Calculated properties

MS-B86bl predicts that intermetallic WRh$_{4}$ [I4/mmm] has a V/N of 14 Å^3/atom. DFT (PBEsol) gives Mg$_{2}$SnSiN$_{4}$ [I$\bar{4}$2m] (at 8 GPa) a V/N of 12 Å^3/atom. DFT (r2SCAN) predicts that SnGe$_{6}$Si [I$\bar{4}$] (+2% biaxial strain in the (001) plane) has a V/N of 24 Å^3/atom. SevenNet-0 (machine-learned potential) gives Cs$_{2}$GeCl$_{2}$Br$_{2}$ [I4/mmm] a V/N of 37 Å^3/atom. r2SCAN+SOC predicts that Sc$_{3}$Sb$_{2}$S [P$\bar{3}$m1] has a V/N of 23 Å^3/atom. DFT (PBEsol) gives intermetallic WAl [P4/mmm] a V/N of 15 Å^3/atom. DFT (PBEsol) predicts that LaPdSn [P-6m2] has a V/N of 24 Å^3/atom. PET-OMAD-S (machine-learned potential) gives In3AlN2SbP [Cm] a V/N of 21 Å^3/atom. EAM (force field) gives γ′-Ni3Al [Pm-3m] (+1% uniaxial strain along [001]) a V/N of 11 Å^3/atom. r2SCAN+rVV10 gives Zn$_{2}$La$_{2}$CuAgP$_{4}$ [Cm] a V/N of 20 Å^3/atom. Measurements on Sr (Fm-3m) find a volume of 56.32 Å³/atom (diffraction). PET-OMAD-S (machine-learned potential) predicts that hcp strontium [P6$_{3}$/mmc] has a V/N of 52 Å^3/atom. DFT-LDA gives HfZr3Pd2 [P4mm] (at 4 GPa) a V/N of 18 Å^3/atom. DFT (PBEsol) predicts that magnesium cadmium germanide (Mg$_{3}$CdGe$_{8}$) [R$\bar{3}$m] has a V/N of 21 Å^3/atom. GFN1-xTB (tight binding) gives SnGe$_{3}$Si$_{8}$ [P3m1] a V/N of 23 Å^3/atom. OFR2 gives intermetallic Ta$_{2}$WMo [P4/mmm] a V/N of 17 Å^3/atom. MACE-MPA-0 (machine-learned potential) predicts that Mg$_{3}$Cd$_{3}$Se$_{2}$Te$_{4}$ [P3m1] (-1% biaxial strain in the (0001) plane) has a V/N of 33 Å^3/atom.